DFT results

crystal, symmetry, system, theory, theoretical band gap [eV], observed
rhombohedral GaAl3N4, R3m, (0001) in-plane biaxial strain of -1%, RS-DDH, 4.68, "Al0.75Ga0.25N (alloy, wurtzite, P63mc): band gap 5.25 eV (film, 300 K, deep-UV photoluminescence)"
tetragonal NaMgBN2, I-4m2, -2.25% uniaxial deformation along [001], ωB97X, 7.29, -
monoclinic LiNaZnS2, C2/c, -, HSE06, 3.89, "LiNaZnS2 (alloy, P-3m1): band gap 3.41 eV (UV-Vis transmission)"
YPd2B2C, I4/mmm, -, HSE06, 0.00, "band gap 0 eV (a metal, no gap)"
orthorhombic Sr2SnO4, Cmce, (100) in-plane biaxial strain of -1%, HSE06, 4.79, "unstrained Sr2SnO4 (Cmce): optical gap 4.6 eV (roughly, at an unstated temperature, by optical absorption)"
rhombohedral Sr2SSe, R-3m, -, HSE06, 3.20, -
cubic Co2Sn3Ge, Pn-3m, -, r2SCAN, 0.00, -
LiZnSb, F-43m, -, GW (G0W0 from PBE), 1.28, -
monoclinic Mo2ReSSe5, Cm, (001) in-plane biaxial strain of -1.6%, HSE06+D3(BJ), 0.00, -
In3GaAsSb3, R3m, on the lattice of In3GaPSb3, HSE06, 0.00, -
hexagonal Ag2AlGaO4, P-6m2, "m/n superlattice, m = 2, n = 2", HSE06, 2.36, -
hexagonal GeS2, P63mc, cell parameters taken from TiS2, HSE06+D3(BJ), 1.21, "unstrained GeS2 (amorphous): optical gap 3.2 eV (298 K, approximate)"
LaAuAs, P3m1, -, HSE06, 0.00, -
rhombohedral NaSr2LiCl6, R3, -, PBEsol, 5.35, -
Sc3Al2N5, R-3m, "+3% biaxial strain in the (0001) plane, other dimensions held", evGW0@r²SCAN, 1.82, -
orthorhombic B3N2P, Imm2, (100) in-plane biaxial strain of +2.4%, r²SCANh, 1.20, -